{"compound": "YLiS2", "space_group": "I41/amd", "method": "LDA (VWN)", "computed E_g [eV]": 1.8}
{"compound": "ordered Sc0.5Ga0.5N", "space_group": "Cm", "system": "uniaxial strain ε = -2% along [010]", "method": "DFT (r2SCAN)", "volume [Å³ per atom]": 12}
{"compound": "AgPdYMg", "space_group": "F-43m", "method": "TM", "remark": "doubtful: it includes the strain energy of another functional's geometry", "formation enthalpy [eV atom⁻¹]": -0.5}
{"compound": "CoIrSi2", "space_group": "Pmn21", "method": "DFT (r2SCAN)", "remark": "doubtful", "bulk resistivity at room temperature [μΩ·cm]": 135}
{"compound": "CrB-type scandium monosilicide", "space_group": "Cmcm", "system": "pressurized to 2.5 GPa", "method": "hybrid DFT (HSE06)", "softest optical mode frequency at q = 0 (negative if unstable) [cm^-1]": 197.5}
{"compound": "ordered GeS1.5Se0.5", "space_group": "Pm", "method": "DSH", "computed E_g (direct) [eV]": 1.256}
{"compound": "AgPt2Pd2La", "space_group": "Imm2", "system": "using the SrPd2Pt2Ag cell parameters", "method": "DFT (PBEsol)", "computed E_g [eV]": 0.0}
{"compound": "TiIrCu", "space_group": "Cmcm", "system": "at 7.5 GPa", "method": "DFT (PBEsol)", "DOS within ~0.2 eV of E_F [states/eV per atom]": 0.502}
{"compound": "Sc4S2TeSeH4", "space_group": "C2/m", "method": "PET-OMAD-S (machine-learned potential)", "remark": "without LO-TO splitting", "maximum zone-center phonon frequency (no LO-TO splitting) [cm^-1]": 1194}
{"compound": "Zn2HgS2Te", "space_group": "P3m1", "method": "DFT (r2SCAN)", "remark": "doubtful: the gap is so narrow that the bands may be inverted", "reciprocal of the direction-averaged inverse hole effective mass [m₀]": 0.176}
{"compound": "ordered Zn0.75Cd0.25S", "space_group": "P-43m", "method": "DFT (r2SCAN)", "ε_s": 9}
{"compound": "Al3NiPtRu", "space_group": "P4mm", "method": "SevenNet-0 (machine-learned potential)", "volume [Å³ per atom]": 14}
{"compound": "Ca4BiTeSBr", "space_group": "I-4m2", "method": "BEEF-vdW", "G_VRH [GPa]": 22.38, "Young's modulus E in the Hill approximation [GPa]": 55.13, "ω_max(Γ) of the simulation cell [cm^-1]": 204.2, "energy of mixing ΔE_mix (reference states: Ca4BiTe2Br and Ca4BiS2Br, both in space group I4/mmm) [meV per atom]": 1.085, "Hill-averaged Poisson ratio": 0.232, "longitudinal sound speed in the polycrystalline material [km/s]": 3.963}
{"compound": "FeGa2Zr6N3", "space_group": "C2/m", "method": "DFT (r2SCAN)", "net spin moment [μ_B/atom]": 0.1}
{"compound": "AlZr4", "space_group": "I4/m", "method": "hybrid DFT (HSE06)", "softest optical mode frequency at q = 0 (negative if unstable) [cm^-1]": 74.09}
{"compound": "zinc-blende gallium(III) arsenide", "space_group": "F-43m", "system": "[001], [110] shear strain component = +4.5%", "method": "N12-SX", "computed E_g (direct) [eV]": 1.178, "E_strain [meV per atom]": 8.978, "τ_shear [GPa]": 2.785, "measured": "unstrained GaAs (zincblende, F-43m): band gap 1.42 eV (300 K, spectroscopic ellipsometry)"}
{"compound": "ScNb3Zr2", "space_group": "P-62m", "method": "DFT (PBEsol)", "formation enthalpy [eV atom⁻¹]": 0.2}
{"compound": "ScBe5", "space_group": "P6/mmm", "method": "SevenNet-l3i5 (machine-learned potential)", "formation enthalpy [eV atom⁻¹]": -0.2}
{"compound": "ordered In0.25Ga0.75Te0.75Se0.25", "space_group": "P3m1", "method": "DFT (LDA)", "volume [Å³ per atom]": 29}
{"compound": "ZrNiSi", "space_group": "C2/m", "method": "r2SCAN+rVV10", "DOS within ~0.2 eV of E_F [states/eV per atom]": 0.690}
{"compound": "Ir6WNb", "space_group": "P-6m2", "method": "rMS-RPBEl", "formation enthalpy [eV atom⁻¹]": -0.5}
{"compound": "Ag2Au2Sn", "space_group": "Cm", "method": "WC", "computed E_g [eV]": 0.0}
{"compound": "Ti3Cu4", "space_group": "I4/mmm", "method": "BLYP", "DOS within ~0.2 eV of E_F [states/eV per atom]": 0.526, "spin polarization near E_F [%]": 1.20, "maximum atom-resolved spin moment [μ_B]": 0.333, "measured": "ordered moment 0.17 μB (single crystal, for Ti, 5 K, single-crystal neutron diffraction)"}
{"compound": "CdRhHf4", "space_group": "P4/mmm", "system": "using the Hf4RhIn cell parameters", "method": "PBEsol+DMFT", "largest screened d-shell local moment in the paramagnetic phase [μ_B]": 0.054, "instantaneous d-shell moment (maximum over sites) [μ_B]": 1.224, "quasiparticle mass enhancement 1/Z": 1.023}
{"compound": "BiTeF", "space_group": "P63mc", "method": "DFT (PBEsol)", "softest optical mode frequency at q = 0 (negative if unstable) [cm^-1]": 11.73, "ε_∞ (isotropic average)": 9.521, "lattice thermal conductivity parallel to c (300 K) [W/m-K]": 0.603, "n_∞ (orientational average)": 3.086}
{"compound": "AlCoRu", "space_group": "Cmcm", "system": "-0.8% (001) biaxial strain", "method": "DFT (PBEsol)", "net spin moment [μ_B/atom]": 0.6}
{"compound": "InCuSc", "space_group": "F-43m", "method": "SevenNet-l3i5 (machine-learned potential)", "remark": "without LO-TO splitting", "maximum zone-center phonon frequency (no LO-TO splitting) [cm^-1]": 177}
{"compound": "In2SnTe", "space_group": "I-42d", "method": "GAM", "computed E_g [eV]": 0.0}
{"compound": "RhNb3", "space_group": "Pm-3n", "method": "DFT (PBEsol)", "DOS within ~0.2 eV of E_F [states/eV per atom]": 0.774, "G_VRH [GPa]": 92.75, "Young's modulus E in the Hill approximation [GPa]": 244.0, "elastic constant C11 [GPa]": 412.4, "elastic constant C12 [GPa]": 123.8, "elastic constant C44 [GPa]": 68.49}
{"compound": "GeSiC", "space_group": "Imm2", "system": "uniaxial strain ε = +3% along [100]", "method": "hybrid DFT (HSE06)", "remark": "doubtful", "computed E_g (direct) [eV]": 0.428}
{"compound": "RuMn2Si", "space_group": "F-43m", "method": "HISS", "DOS within ~0.2 eV of E_F [states/eV per atom]": 0.206, "spin polarization near E_F [%]": 65.16, "maximum atom-resolved spin moment [μ_B]": 4.188}
{"compound": "cadmium metastannate", "space_group": "C2/m", "method": "r2SCAN+rVV10", "mass density [g/cm3]": 6.928, "average nearest-neighbour interatomic distance [Å]": 2.045, "lattice constant a [Å]": 12.04, "unit-cell parameter b [Å]": 3.240, "c [Å]": 7.169, "β (conventional cell) [deg]": 106.8, "measured": "CdSnO3 (perovskite type, Pnma): density 7.615 g/cm³ (X-ray cell volume)"}